We ran r²SCAN+D3(BJ) on Mg2GeO4 (Fd-3m, No. 227) (pressure: 7.5 GPa) and found that its V/N is 10 Å³ per atom. Measurements on Mg2GeO4 (Fd-3m) at ambient pressure find a volume of 10.01 Å³/atom (diffraction).